Simulation summary

According to DFT-r2SCAN, Pr24Mg7Bi (P4/mmm) has a mean atomic volume of 32.5 A^3/atom.
According to r²SCAN+rVV10, Cu1 In3 Sb2 Te2 (C2) has a mean atomic volume of 32.4 A^3/atom.
According to r²SCANh, Mg7 Pb1 S24 Zn16 (Pm) has a mean atomic volume of 21.0 A^3/atom.
At the PBE0 level, alpha-CaF2 shows a mean atomic volume of 13.6 A^3/atom. As measured, it has a volume of 13.59 Å³/atom (298 K, diffraction).
According to DFT-r2SCAN, ScPt2In7 (I4/mmm) has a mean atomic volume of 22.1 A^3/atom.
According to DFT-HSE06, Ni1 O3 Sn1 (R-3) has a mean atomic volume of 11.1 A^3/atom.
According to HSE06+D3, Cu2 Ge1 Te4 Zn1 (I-4) has a mean atomic volume of 26.1 A^3/atom.
According to DFT-r2SCAN, Fe1 N32 Ta16 Zn7 (P1) has a mean atomic volume of 11.9 A^3/atom.